Calculated properties

Formula & Space group & Case & Method & Remark & Result & expt. \\
\hline
MgZn2P2 & - & (11-20) film, about 8 Å thick (on the ordered crystal's own axes), with Cu for the outermost Zn & DFT (PBEsol) & - & average distance from each atom to its closest neighbor 2.357 Å; thickness between the outermost atoms 5.937 Å; separation between a replacement atom and the closest atom in the rest of the thin film 2.259 Å & - \\
NaCdPS4 & I-4, tetragonal & - & DFT (PBEsol) & without LO-TO splitting & highest phonon wavenumber at q = 0 (without LO–TO splitting) 539 cm^-1 & - \\
WSi4C5 & P3m1 & Ga substituting for Si (site 2 of 4), 1 in 16 & HSE06 hybrid DFT & - & DOS within ~0.4 eV of EF 0.119 states/eV per atom & - \\
Sr2Au3Ag & Cm, monoclinic & - & optPBE-vdW & - & DOS within ~0.4 eV of EF 0.323 states/eV per atom & - \\
W2VReTe8 & Imm2, orthorhombic & - & r2SCAN+rVV10 & - & volume 25.6 Å^3/atom & - \\
TlInBr3 & R3, rhombohedral & Ga dopant on a Tl site (site 1 of 2), site fraction 1/6 & LAK & - & calculated largest Eg near the Fermi energy 2.113 eV; calculated HOMO-LUMO energy gap ΔEHL 2.113 eV & - \\
zinc-blende CdS & F-43m, cubic & Be dopant on a Cd site, site fraction 1/16 & PET-OMat-S (machine-learned potential) & - & substitutional energy -0.37 eV & - \\
PtPd3Ag2 & P2_1/m, monoclinic & - & EAM (force field) & without LO-TO splitting & highest phonon wavenumber at q = 0 (without LO–TO splitting) 208 cm^-1 & - \\
Ag5Se4 & I4/m, tetragonal & (001) face, d_slab = 8.6 Å & HSE06 hybrid DFT & doubtful & DOS within ~0.2 eV of EF 0.256 states/eV per atom & - \\
KHgTlTe & F-43m & (110) surface, 8.5 Å film & PET-MAD-S 1.6 (machine-learned potential) & doubtful: the cells may differ in a second way, such as a distortion that only some of them made, so their differences needn't come from the stated change & γ_surf 0.20 J/m^2 & - \\
Fe11Co & P-6m2, hexagonal & - & r2SCAN meta-GGA & doubtful: it includes the strain energy of another functional's geometry & ΔEf 0.65 eV per atom & - \\
Ca3AlO & Pm-3m, cubic & Na dopant on a Ca site, site fraction 1/24 & DFT-LDA & - & DOS within ~0.4 eV of EF 0.573 states/eV per atom & - \\
α-cristobalite GeO2 & - & Ag dopant on a Ge site, site fraction 1/8 & r2SCAN meta-GGA & - & total spin magnetic moment of the cell 1 μB; largest single-site spin moment (m_max) 0.190 μB & - \\
Co4Cu & - & slab cut parallel to the (110) plane, around 12 Å thick, {210} surface in the parent cubic setting, substitutional Pt on the outermost Co sites & HSE06 hybrid DFT & - & DOS within ~0.2 eV of EF 0.217 states/eV per atom; spin polarization ratio near the Fermi energy -3.01 %; largest single-site spin moment (m_max) 2.339 μB & - \\
FeSeF & P3m1 & - & TM & - & magnetic moment per atom 0.96 μB per atom & - \\
Co2Pt2Ni5 & C2/m & (100) surface, 10.2 Å film & HSE06 hybrid DFT & doubtful: it includes the strain energy of another functional's geometry & γ_surf 1.81 J/m^2 & - \\
SrTa2V2O11 & Cm, monoclinic & - & HSE06 hybrid DFT & - & calculated largest Eg near the Fermi energy 4.260 eV; calculated HOMO-LUMO energy gap ΔEHL 4.260 eV & - \\
CuNb2O6 & P-1 & (100) surface, 3.6 Å film & DFT (PBEsol) & not the ground state & IP 5.80 eV & - \\
SnGe3Si2N8 & R-3m, rhombohedral & - & HSE06 hybrid DFT & - & calculated largest Eg near the Fermi energy 2.609 eV; calculated HOMO-LUMO energy gap ΔEHL 2.609 eV & - \\
WTiC2 & P31m, trigonal & (10-10) face, d_slab = 14.8 Å & HSE06 hybrid DFT & doubtful: it includes the strain energy of another functional's geometry & γ_surf 1.63 J/m^2 & - \\
Nb4MnRuIr6 & C2/m, monoclinic & - & PBEsol+DMFT & - & long-time d-shell moment in the paramagnet (maximum over sites) 2.000 μB; maximum instantaneous local moment of a d shell 2.721 μB & - \\
PbSiO3 & Pm-3m & - & MACE-MPA-0 (machine-learned potential) & - & bulk modulus K 148 GPa & PbSiO3 (P2/c): bulk modulus = 52 GPa (synchrotron X-ray diffraction in a diamond anvil cell with helium) \\
MnZrS3 & P2_1/m, monoclinic & - & DFT (PBEsol) & - & ΔEf -1.15 eV per atom & - \\
AlB2-type YB2 & - & Sr dopant on an Y site, site fraction 1/8 & r2SCAN meta-GGA & - & unit-cell parameter a 3.312 Å; c-axis lattice parameter 3.916 Å; mean distance between the dopant and its 12 nearest neighbours 2.793 Å; change in average atomic volume 2.118 % & - \\
SrRu2O6 & P-31m, trigonal & (11-20) face, d_slab = 5.2 Å & HSEsol & - & calculated minimum direct energy gap 0.911 eV & bulk SrRu2O6 (P-31m): band gap = 0.4 eV (single crystal, 10 K, Ru L3 RIXS) \\
Ti5Sn3 & P6_3/mcm, hexagonal & La dopant on a Ti site (15-fold site), site fraction 1/20 & DFT (PBEsol) & - & substitutional energy 0.45 eV & - \\
weberite-type Na2NiCrF7 & - & neutral F vacancy (next to 1 Cr and 1 Ni), 44-atom host supercell, chemical potentials taken from the elemental phases & DFT (PBEsol) & not the ground state & formation enthalpy 4.59 eV & - \\
PdTi2Ge2 & P4/mbm, tetragonal & - & optB88-vdW & - & DOS within ~0.2 eV of EF 0.693 states/eV per atom & - \\
Ta2GaC MAX phase & - & Sc dopant on a Ta site, site fraction 1/16 & r2SCAN meta-GGA & - & unit-cell parameter a 3.112 Å; c-axis lattice parameter 13.59 Å; mean distance between the dopant and its 3 nearest neighbours 2.245 Å; change in average atomic volume 0.587 % & - \\
SrSnO3 & Imma & Ba substituting for Sr, 1 in 6 & MS1 & doubtful: it includes the strain energy of another functional's geometry & substitutional energy 0.15 eV & - \\
Ga2Al3As5 & Cm & (010) surface, 4.0 Å film & r2SCAN+D3(BJ) & - & IP 5.72 eV & - \\
Zn7S4Se3 & R3m & Te substituting for Se (site 1 of 3), 1 in 9 & HSE06 hybrid DFT & doubtful: it includes the strain energy of another functional's geometry & substitutional energy 0.84 eV & - \\